DFT results

| formula | space group | expt. | method | atomic volume [Å3/atom] |
|---|---|---|---|---|
| InSc2N3 | C2/m | - | DFT-PBE | 12 |
| Hg4TeSO8 | P2 | - | MACE-MPA-0+D3(BJ) (machine-learned potential) | 19 |
| Zn2Cd4TeS5 | C2 | - | DFT-PBEsol | 24 |
| NbTaY2O8 | P1 | - | SevenNet-0 (machine-learned potential) | 12 |
| Li4BrCl3 | Pm-3m | - | DFT-PBEsol | 17 |
| TiPbCl6 | R3 | - | DFT (LDA) | 25 |
| Ga2PAs | P3m1 | - | PET-OMat-S (machine-learned potential) | 22 |
| BaZrAl4Si3Ge | Pm | - | MACE-MPA-0 (machine-learned potential) | 21 |
| tungstenite (WS2) | P6_3/mmc | volume = 17.68 Å³/atom (diffraction) | rev-vdW-DF2 | 18 |
| ilmenite-type TiZnO3 | R-3 | - | MACE-MPA-0 (machine-learned potential) | 11 |
| Sn4Ge8Se3STe8 | P3m1 | - | PET-MAD-S 1.6 (machine-learned potential) | 28 |
| rhombohedral GaLaO3 | R-3c | volume = 11.91 Å³/atom (diffraction) | DFT-PBEsol | 12 |
| AgCuBr2 | P-4m2 | - | DFT-PBE | 27 |
| SnGe2N4 | P21/m | - | DFT-r2SCAN | 14 |
| NiCoSi4 | I4_1/amd | - | SevenNet-l3i5 (machine-learned potential) | 13 |
| GeSiCSn | P3m1 | - | PET-OMat-S (machine-learned potential) | 19 |
| GaRhTh | P-62m | - | PET-MAD-S 1.6 (machine-learned potential) | 20 |
| tetragonal WPbO4 | - | volume = 14.81 Å³/atom (290 K, diffraction) | DFT (LDA) | 14 |
| SnTiW2S8 | C2/m | - | DFT-PBEsol | 20 |
| Sn | P6_3/mmc | Sn (I41/amd): volume = 27.05 Å³/atom (diffraction) | DFT (LDA) | 34 |
| GaIn2P3 | Cm | - | MACE-MPA-0 (machine-learned potential) | 25 |
| TiHfO4 | P2_12_12 | - | MACE-MPA-0 (machine-learned potential) | 11 |
| ZrHfSe4 | C2/m | - | PET-OMat-S+D3(BJ) (machine-learned potential) | 24 |
| MoW3 | R-3m | - | PET-OMat-S (machine-learned potential) | 16 |
| Pt4NiLa | Cmmm | - | optB88-vdW | 18 |
| WSeTe | P6_3mc | - | PET-OMAD-S+D3(BJ) (machine-learned potential) | 21 |
| Al6GaInAs8 | P1 | - | DFT-PBEsol | 23 |
| Si2GeC | I2_12_12_1 | - | SCAN | 15 |
| Al2Ga2AsP3 | Pm | - | MACE-MPA-0+D3(BJ) (machine-learned potential) | 21 |
| HfSnGeSiO8 | Pmmm | - | DFT-r2SCAN | 11 |
| Ga4TlRb3Se4Te4 | C222 | - | MACE-MPA-0 (machine-learned potential) | 33 |
| Mg2Cd2SSeTe2 | Pmm2 | - | DFT (LDA) | 29 |